{"formula": "GaAl2N3", "sg": "C222", "case": "+3% biaxial strain in the (100) plane, other dimensions held", "xc": "PBE0@PBE", "calculated band gap Eg [eV]": 4.62, "observed": "GaAl2N3 (alloy, P63mc): band gap = 4.87 eV (film, optical transmittance and reflectance)"}
{"formula": "hexagonal soda ash", "sg": "No. 194", "case": "+1.5% biaxial strain in the (0001) plane", "xc": "HSE06@PBE", "calculated band gap Eg [eV]": 4.95}
{"formula": "trigonal CFe6Sn2Zr3", "sg": "No. 164", "case": "on the lattice of Ti3Fe6Sn2C", "xc": "LDA", "calculated band gap Eg [eV]": 0.00}
{"formula": "cubic AlCoCuIr", "sg": "No. 216", "xc": "MACE-MPA-0 (machine-learned potential)", "E_f [eV atom⁻¹]": -0.27}
{"formula": "Cd4SSe3", "sg": "Pmm2", "xc": "LDA", "remark": "doubtful", "DOS within ~0.2 eV of EF [states/eV per atom]": 0.083}
{"formula": "rock-salt lanthanum monotelluride", "case": "+1.5% biaxial strain in the (110) plane, other dimensions held", "xc": "WC", "calculated band gap Eg [eV]": 0.00, "observed": "unstrained LaTe (NaCl type, Fm-3m): band gap = 0 eV (a metal, no gap)"}
{"formula": "orthorhombic HfO5W", "sg": "No. 31", "case": "-2% biaxial strain in the (010) plane", "xc": "GGA-PBE", "calculated Eg^dir [eV]": 0.969}
{"formula": "cubic lead titanium oxide", "sg": "No. 221", "xc": "PW91", "hole conductivity effective mass (directional harmonic mean) [mₑ]": 0.450}
{"formula": "monoclinic CdMg2O4Zn", "sg": "No. 6", "case": "+2% biaxial strain in the (001) plane", "xc": "GGA-PBEsol", "remark": "doubtful", "ε(0)": 8.3}
{"formula": "hexagonal In2O6SiZn", "sg": "No. 187", "xc": "MACE-MPA-0 (machine-learned potential)", "atomic volume [Å^3/atom]": 12.2}
{"formula": "tetragonal Al7As8Ga", "sg": "No. 115", "case": "+3% biaxial strain in the (001) plane", "xc": "r²SCAN", "calculated band gap Eg [eV]": 1.48}
{"formula": "tetragonal zirconium germanate", "sg": "No. 123", "case": "on the lattice of ZrNbO4", "xc": "GGA-PBEsol", "mean nearest-neighbour distance [Å]": 2.150, "mean distance between the germanium site and the 8 closest atoms [Å]": 2.141}
{"formula": "demicheleite-(I) (bismuth sulfide iodide)", "case": "-4.5% uniaxial strain along [100]", "xc": "PET-OMAD-S+D3(BJ) (machine-learned potential)", "remark": "doubtful: it relaxed to a cell whose proportions differ from the given one's by over 8%", "atomic volume [Å^3/atom]": 26.6, "observed": "unstrained BiSI (Pnma): volume = 29.62 Å³/atom (diffraction)"}
{"formula": "hexagonal tungstic oxide", "sg": "No. 191", "case": "-1.6% uniaxial strain along [0001]", "xc": "GGA-PBEsol", "atomic volume [Å^3/atom]": 14.9, "observed": "unstrained WO3 (P6/mmm): volume = 14.99 Å³/atom (diffraction)"}
{"formula": "CuSbPBr", "sg": "P3m1", "xc": "MACE-MPA-0+D3(BJ) (machine-learned potential)", "atomic volume [Å^3/atom]": 21.1}
{"formula": "orthorhombic Hf2O13Pb4V2", "sg": "No. 44", "xc": "PBE+U", "unit cell dimension a [Å]": 7.392, "b-axis length [Å]": 7.513, "cell parameter along the c axis [Å]": 10.67}
{"formula": "hexagonal hafnium mononitride", "sg": "No. 194", "case": "+2.4% uniaxial strain along [0001]", "xc": "GGA-PBEsol", "remark": "doubtful", "average Fermi velocity [10⁵ m/s]": 5.159}
{"formula": "FeSi-type osmium monosilicide", "xc": "AM05", "ν (Hill average)": 0.327}
{"formula": "cubic AgF6K2Ni", "sg": "No. 225", "xc": "SevenNet-0 (machine-learned potential)", "lowest optical phonon frequency at Γ (imaginary shown as negative) [cm-1]": -57.70}
{"formula": "monoclinic Ga3In5S3Se5", "sg": "No. 6", "case": "+2% biaxial strain in the (001) plane", "xc": "SevenNet-0+D3(BJ) (machine-learned potential)", "atomic volume [Å^3/atom]": 27.4}
{"formula": "cubic trinickel silicide", "sg": "No. 225", "xc": "r²SCAN", "DOS within ~0.2 eV of EF [states/eV per atom]": 0.636, "average Fermi velocity [10⁵ m/s]": 4.771}
{"formula": "monoclinic Pb2Se6SnZr", "sg": "No. 8", "case": "+0.75% shear strain between [100] and [010]", "xc": "GGA-PBE", "me* [mₑ]": 0.59}
{"formula": "low cristobalite (silicon dioxide)", "case": "+2% uniaxial strain along [001]", "xc": "Tersoff (force field)", "lowest optical phonon frequency at Γ (imaginary shown as negative) [cm-1]": -41.61}
{"formula": "hexagonal AlCo2Cu2In", "sg": "No. 187", "xc": "GGA-PBE", "atomic volume [Å^3/atom]": 13.5}
{"formula": "monoclinic GeSiW", "sg": "No. 12", "case": "-1.2% biaxial strain in the (010) plane", "xc": "GGA-PBEsol", "atomic volume [Å^3/atom]": 13.9}
{"formula": "orthorhombic Ga2STe", "sg": "No. 69", "case": "at 3 GPa", "xc": "GGA-PBEsol", "atomic volume [Å^3/atom]": 21.8}
{"formula": "Ba2CaSn3O9", "sg": "P-3m1", "xc": "rigid-ion Morse (force field)", "single-crystal elastic constant C44 [GPa]": 87.62, "ν (Hill average)": 0.256, "vL (polycrystal) [km s⁻¹]": 6.463, "transverse elastic wave velocity in the polycrystal [km s⁻¹]": 3.701, "ΘD (elastic) [K]": 511.8}
{"formula": "tetragonal BGaP2", "sg": "No. 115", "xc": "LDA", "remark": "without LO-TO splitting", "highest optical phonon frequency at Γ [cm-1]": 679}
{"formula": "tetragonal AlInN4Sc2", "sg": "No. 119", "xc": "PET-MAD-S 1.6 (machine-learned potential)", "atomic volume [Å^3/atom]": 11.0}
{"formula": "ZrO2", "sg": "P42/nmc", "xc": "r²SCAN", "volumetric mass density [g/cc]": 6.036, "mean nearest-neighbour distance [Å]": 2.074, "unit cell dimension a [Å]": 3.601, "mean distance between the zirconium site and the 4 closest atoms [Å]": 2.074, "observed": "density = 6.1 g/cm³ (tetragonal), a = 5.11 Å (tetragonal, face-centred fluorite-type cell)"}
{"formula": "zinc-blende technetium mononitride", "xc": "AM05", "remark": "doubtful: it includes the strain energy of another functional's geometry", "energy relative to the NiAs-type phase [meV per atom]": 74.90}
{"formula": "orthorhombic GeO8Si2Sn", "sg": "No. 44", "xc": "r²SCAN", "E_f [eV atom⁻¹]": -2.29}